- CaCdSn₂As₄ in I4̄: r2SCANh formation energy -0.38 eV per atom
- TaNbC in P3m1: PBEsol formation energy -0.60 eV per atom
- Rb2LiYH6 in Fm-3m: r²SCAN volume 16.7 Å³ per atom
- Mg₃In₂Sn₃As₈ in P4̄2m, germanium substitutional on indium: derived from HSE06, and from a hydrogen-like model (on r2SCAN+rVV10's band mass), and from the study of a defect (r2SCAN+rVV10, against HSE06's band edges) formation energy of ionised Ge at the conduction-band bottom -0.66 eV
- W₂CoIr₃ in P2₁/m: r²SCAN largest atomic moment 1.56 μB, magnetisation 0.00 T, size of the spin polarisation at Fermi level 0.00 %, lead of parallel spins over the best other order -69 meV per magnetic atom
- Zn2SiS4 in C2: r²SCAN shear modulus 28 GPa, Young's modulus 70 GPa
- TaB in Cmcm: PBEsol volume 11.1 Å³ per atom; vs experimental value: volume = 11.21 Å³/atom (diffraction)
- CaHfO₃(301) slab in Im3̄: r²SCAN (remark: perhaps lowered by a distortion) surface energy 1.43 J/m²
- TaIrSn in P4₂/mmc, neutral iridium monovacancy: r²SCAN change of the net moment by a vacancy 0.58 μB
- AlRuO₄ in Cmmm: r²SCAN density 5.44 g/cm³, energy above competing phases 26 meV/atom, cohesive energy 5.51 eV/atom
- Mg₂NiS₂O₆F₈ in C2/m: r2SCAN+rVV10 density 2.98 g/cm³, energy above competing phases 129 meV/atom, cohesive energy 4.20 eV/atom
- Y₂BiInO₇ in P1̄: HSE06 computed least direct gap 3.12 eV
- Fe₄B₆O₁₃ in I4̄2m: r2SCAN+U largest atomic moment 3.34 μB, magnetisation 0.00 T, lead of parallel spins over the best other order -30 meV per magnetic atom
- Y5NbWO12 in C2: r²SCAN computed band gap 1.48 eV
- Cu4Al20TeS31 in P1: r2SCAN+rVV10 volume 20.4 Å³ per atom
- Li2MgSiTe4 in Pmn21: HSE06 computed band gap 2.29 eV
- Pd₃Cu₁₉Ag₂Au₁₂(001) slab in C2/m: r²SCAN surface energy 0.85 J/m²
- ZnRe₂N₄ in P6₃/mmc: r²SCAN bulk modulus 216 GPa
- Li₂AuSc₂O₄Cl(011̄8) slab in R3̄m: r²SCAN surface energy 0.63 J/m²
- Bi₅CuMo₄O₂₀(112) slab in C2/c, on: cation: r²SCAN adsorption energy of NH3 on a metal or metalloid ion -1.45 eV
- Ir₂SnSb₄Te in Pnnm: HSE06 bulk modulus in HSE06 109 GPa, shear modulus in HSE06 68 GPa, Young's modulus in HSE06 169 GPa
- BeSe(112̄0) slab in R3m: r²SCAN surface energy 0.51 J/m²
- YB₃O₆ in P1̄: r2SCAN+rVV10 formation energy -2.93 eV per atom
- MgSiP₂ in P4₁2₁2: r²SCAN formation energy -0.46 eV per atom